First-principles data

- RaPb (space group Cmcm): r²SCAN volume 45.1 Å³/atom
- Cu2AlO3 (space group Pmmn): r2SCAN+U+rVV10 volume 10.7 Å³/atom
- calcium pyrovanadate (space group Pnma): r2SCAN+U volume 14.6 Å³/atom
- KSrP (space group P4/nmm): r2SCAN+rVV10 volume 35.3 Å³/atom
- chalcopyrite zinc tin nitride: r²SCAN volume 13.5 Å³/atom
- Na2AgSb2 (space group C2/m): r2SCAN+rVV10 volume 26.3 Å³/atom
- orthorhombic rhenium(IV) oxide: r2SCAN+rVV10 volume 10.3 Å³/atom [experiment: volume = 10.41 Å³/atom (diffraction)]
- ZnBe3Te4 (space group P-43m): r²SCAN volume 24.1 Å³/atom